We ran DFT (r2SCAN) on cubic ZrSe2 (zirconium selenide) (Fm-3m) (remark: doubtful: it includes the strain energy of another functional's geometry) and found that its E_form is -1.21 eV atom⁻¹.

When monoclinic IrPt3Si4 (iridium platinum silicide) (Pm) is calculated with DFT (PBE), the E_form is -0.70 eV atom⁻¹.

We ran DFT (LDA) on WReS4 (P-6m2) and found that its cell volume per atom is 16.6 Å^3/atom.

When rhombohedral BiFe2AlO6 (bismuth iron aluminum oxide) (R3) (+1.2% shear strain between [1-100] and [0001]) is calculated with DFT (PBE), the average nearest-neighbor distance is 1.989 Å, the shortest Fe nearest-neighbour distance is 1.943 Å and the longest Fe bond length in the first coordination shell is 2.234 Å.

We ran DFT (PBE) on monoclinic Hf2ZrTiN4 (hafnium zirconium titanium nitride) (Cm) (+1.6% biaxial strain in the (001) plane) and found that its cell volume per atom is 11.6 Å^3/atom.

We ran DFT (PBEsol) on ZnAl2O4 spinel (Fd-3m) and found that its me* is 0.34 m0.

When cubic AlGe2TaO6 (Fm-3m) (at 2.5 GPa) is calculated with DFT (PBE) (remark: doubtful), the directionally averaged hole effective mass (harmonic mean) is 0.415 m0.

When tetragonal SrHg2Si2 (strontium mercury silicide) (I4/mmm) is calculated with r2SCAN+D4, the calculated E_gap is 0.00 eV.

When cubic Co-Ti compound CoTi2 (Fm-3m) is calculated with DFT (PBEsol), the D(E) averaged from about 0.2 eV below to about 0.2 eV above EF is 0.965 states/eV per atom, the average Fermi velocity is 3.032 10⁵ m/s, the c11 is 226.5 GPa, the c12 is 97.16 GPa and the c44 is -6.20 GPa.

We ran DFT (PBE) on orthorhombic CdCoO2 (cadmium cobalt oxide) (Pmmm) (on the lattice of CdMnO2) and found that its average nearest-neighbor distance is 2.313 Å and its average distance from the Co site to its 6 nearest neighbors is 2.318 Å.

When H2CdSnO4 (Pm) is calculated with DFT (PBE) (remark: doubtful: it includes the strain energy of another functional's geometry), the E_form is -1.19 eV atom⁻¹.

When cubic K2Sn2O3 is calculated with WC, the directionally averaged hole effective mass (harmonic mean) is 0.183 m0.

We ran PBE+D3(BJ) on trigonal ordered WS0.25Se1.75 (P3m1) (-3% uniaxial strain along [11-20]) and found that its directionally averaged hole effective mass (harmonic mean) is 1.096 m0, its ΔE vs. the undeformed cell is 12.12 meV per atom and its uniaxial normal stress (compression negative) is -6.803 GPa.

We ran DFT (PBE) on tetragonal KBaI3 (potassium barium iodide) (P4/mbm) and found that its E_form is -1.74 eV atom⁻¹.

We ran DFT (LDA) on trigonal Ge2SbGaTe5 (P3m1) and found that its cell volume per atom is 26.4 Å^3/atom.

When orthorhombic Au2ZnSnSe4 (gold zinc tin selenide) (Ama2) is calculated with DFT (r2SCAN) (remark: doubtful: it includes the strain energy of another functional's geometry), the E − E(I-4 ordering) is 55.52 meV per atom.

When hexagonal ordered ZrS1.5Se0.5 (P-6m2) is calculated with GFN1-xTB (tight binding) (remark: doubtful: it relaxed to a cell whose proportions differ from the given one's by over 8%), the lowest ω_opt(Γ) (< 0 if imaginary) is 17.66 cm-1.

We ran PET-MAD-S 1.6+D3(BJ) (machine-learned potential) on orthorhombic AlBN2 (Imm2) and found that its cell volume per atom is 9.9 Å^3/atom.

We ran DFT (PBEsol) on rhombohedral Co-Ni-Cu compound CoNi2Cu (R3m) (-2.4% uniaxial strain along [11-20]) and found that its D(E) averaged from about 0.2 eV below to about 0.2 eV above EF is 1.077 states/eV per atom, its average Fermi velocity is 2.860 10⁵ m/s, its spin polarization near EF is -66.15 % and its largest local magnetic moment (spin contribution) is 1.636 μ_B.

When hexagonal Zn4InScO7 (zinc indium scandium oxide) (P63/mmc) (+3% biaxial strain in the (0001) plane) is calculated with DFT (PBE), the me* is 0.19 m0.

We ran PBE+D3(BJ) on tetragonal Li4CaN2 (lithium calcium nitride) (I41/amd) and found that its cell volume per atom is 12.7 Å^3/atom.

When monoclinic LaPb2TaO6 (lanthanum lead tantalum oxide) (C2/m) is calculated with DFT (PBEsol), the calculated lowest direct bandgap is 1.882 eV.

When 2H-BaMnO3 (P63/mmc) (-0.75% biaxial strain in the (0001) plane) is calculated with MACE-MPA-0 (machine-learned potential), the cell volume per atom is 14.3 Å^3/atom. Experiment gives unstrained BaMnO3 (P63/mmc) a volume of 13.54 Å³/atom (diffraction).

We ran LAK on beta-SnTe (+1% biaxial strain in the (001) plane) and found that its cell volume per atom is 35.6 Å^3/atom. In experiments on unstrained SnTe (Fm-3m), the volume is 31.55 Å³/atom (diffraction).